Simulation summary

r2SCAN+rVV10 predicts that KSnF3 (space group P212121) has a cell volume per atom of 18.4 Å³/atom. Measurements on KSnF3 (P-1) find a volume of 19.00 Å³/atom (293 K, diffraction).
r2SCAN+rVV10 gives a Br18 Cs6 Ga1 Pb5($\bar{1}$11) slab (space group P$\bar{1}$) (remark: perhaps lowered by a distortion) a γ$_{surf}$ of 0.26 J m⁻².
HSE06 hybrid DFT predicts that BeO (space group Fm-3m) has an electron Fermi-surface complexity factor calculated with the HSE06 hybrid functional of 5, a m$_e$* (HSE06, lightest direction) of 0.44 m0, a HSE06 electron effective mass along the heaviest direction of 0.44 m0, an assured electron complexity factor (HSE06) of 5, an assured m*$_{DOS}$,e (HSE06) of 1.27 m0 and a smallest vertical energy difference, up to 5 eV, between the electron band and the next band near the conduction band edge in HSE06 of 4.42 eV.
r2SCAN+rVV10 predicts that Fe1 I12 Tb7 (space group R$\bar{3}$) has a shear modulus G of 14 GPa and a Young's modulus E of 35 GPa.
HSE06 hybrid DFT predicts that lanthanum sesquiselenide (space group R$\bar{3}$c) has a calculated electronic band gap of 3.13 eV. Experimentally, La2Se3 (I-43d) has a band gap of 2.3 eV.
r2SCAN+rVV10 gives Zr8TiNbZn2Sb4 (space group P42/mcm) an E$_f$ of -0.67 eV/atom.
r2SCAN meta-GGA predicts that Co1 Pt1 (space group C2/m) has a ρ$_{calc}$ of 15.78 g/cc, a formation energy ΔE$_{cp}$ relative to the most competing phases of 55 meV/atom, an energy of cohesion of 5.29 eV/atom and an electronic density of states at the Fermi level N(E$_F$) of 0.64 per eV per atom. Measurements on Co1 Pt1 (phase not stated) find a density of 15.74 g/cm³ (annealed, partially ordered).
r2SCAN+rVV10 gives elemental silver (space group Fm$\bar{3}$m) a K$_0$ of 113 GPa. Measurements on Ag (Fm-3m) find a bulk modulus of 104 GPa (single crystal, 300 K, ultrasonic pulse-echo).
r2SCAN meta-GGA gives a Ca1 In1 Na1 O4 Sr1(121) slab (space group P2/c) a γ$_{surf}$ of 0.69 J m⁻².
RPBE gives an Au6 B2 Pt9(0001) slab (space group P31m) (slab: large) an E$_{ads}$(C) from RPBE of 4.83 eV, a *CH$_3$ adsorption energy ΔE from RPBE of 1.24 eV and a RPBE adsorption energy of C relative to that of CH$_3$ of 3.59 eV.
DFT-LDA predicts that Au5Zn (space group C2/m) has a ρ$_{calc}$ of 18.16 g/cc and an electronic density of states at the Fermi level N(E$_F$) of 0.28 per eV per atom.
r2SCAN+rVV10 gives ZrSbPS2 (space group R3m) a ρ$_{calc}$ of 4.18 g/cc, a formation energy ΔE$_{cp}$ relative to the most competing phases of 54 meV/atom and an energy of cohesion of 4.72 eV/atom.
r2SCAN meta-GGA gives Ru8PdPt (space group R3m) a shear modulus G of 156 GPa and a Young's modulus E of 401 GPa.
HSEsol gives BiCu16Zn8Si7Te31I (space group Cm) a cell volume per atom of 26.4 Å³/atom.
r2SCAN meta-GGA predicts that Al7 Hf2 Ta4 (space group R$\bar{3}$m) has an E$_f$ of -0.39 eV/atom.
harmonic phonons (r2SCAN, with PBEsol+U's Born charges) predicts that Ca3 Cu1 Ni4 O15 Sr3 (space group P1) has a lowest zone-center optical phonon frequency from r2SCAN (imaginary modes shown as negative) of 91 1/cm, a highest optical phonon frequency at the Gamma point calculated with r2SCAN without LO/TO splitting of 678 1/cm, a minimum r2SCAN phonon frequency at cell-doubling zone-boundary points (negative if imaginary) of 67 1/cm, a softest unstable phonon frequency calculated with the r2SCAN functional (negative, or 0 if there is none) of 0 1/cm, a r²SCAN maximum phonon frequency ω$_{max}$ of 691 1/cm and a mode-averaged phonon frequency ω$_{avg}$ from the r2SCAN meta-GGA of 347 1/cm.